Simulation summary

Q: What does LDA+SOC give for CaCu₅ intermetallic [No. 191] (remark: doubtful: it includes the strain energy of another functional's geometry)?
A: The formation energy is -0.1 eV per atom.

Q: What does RPBE give for the tantalum tungsten germanide TaWGe₄ [No. 123]?
A: The formation energy is 0.0 eV per atom.

Task: estimate the rSCAN result for K4H3Br [Pm-3m] (remark: doubtful: it includes the strain energy of another functional's geometry).
Answer: formation energy -0.6 eV per atom

Q: What does PBEsol give for Ti2MoCN2 [I4mm]?
A: The formation energy is -1.1 eV per atom.

Q: What does PET-OMat-S (machine-learned potential) give for C₂SiZr [No. 160]?
A: The formation energy is 0.0 eV per atom.

Task: estimate the PET-OMat-S (machine-learned potential) result for ZrW3Al2C2 [P3m1].
Answer: formation energy -0.2 eV per atom

Q: What does PBE give for D022 NbPd₃?
A: The formation energy is -0.4 eV per atom.

Q: What does r2SCAN give for the sodium arsenide NaAs₃ [No. 166] (remark: doubtful: it includes the strain energy of another functional's geometry)?
A: The formation energy is 0.3 eV per atom.

Task: estimate the PBEsol result for BH₃ [No. 221].
Answer: formation energy 0.4 eV per atom

Task: estimate the PBE result for Ta3NbC4 [P4/mmm].
Answer: formation energy -0.6 eV per atom

Measurements on CHf (Fm-3m) find a formation enthalpy of -225.9 kJ/mol, or -1.171 eV/atom (cubic, 298 K).
Q: What does PW91 give for rocksalt CHf [No. 225]?
A: The formation energy is -1.0 eV per atom.

In experiments on CNNaO (R3m), the formation enthalpy is -405 kJ/mol, or -1.05 eV/atom (298.15 K, critically evaluated thermochemical data).
Task: estimate the LDA result for CNNaO [No. 160].
Answer: formation energy -1.1 eV per atom

Task: estimate the PBE result for TiTaW2 [P4mm].
Answer: formation energy 0.0 eV per atom

Task: estimate the PBEsol result for the scandium indium nitride ScInN₂ [No. 156].
Answer: formation energy -0.9 eV per atom

Q: What does PET-OMAD-S (machine-learned potential) give for Bi₂CaN₂Sr₅ [No. 139]?
A: The formation energy is -1.0 eV per atom.

Q: What does PBEsol give for the titanium molybdenum zirconium carbide TiMoZrC [No. 186]?
A: The formation energy is -0.3 eV per atom.